Calculated properties

compound; space group; case; measured; theory; remark; result
orthorhombic Ge1 Si14 Sn1; Amm2; -; -; DFT (PBEsol); doubtful: the gap is so narrow that the bands may be inverted; hole eff. mass (directional harmonic avg.) 0.204 m0
hexagonal B1 N1; P-6m2; isolated sheet, N = 2 layers; B1 N1 (hexagonal layered, P63/mmc): smallest direct gap 6.36 eV (film, 300 K, photocurrent excitation spectroscopy); HSE06@PBE; -; calculated lowest direct band-gap energy E_dir 5.952 eV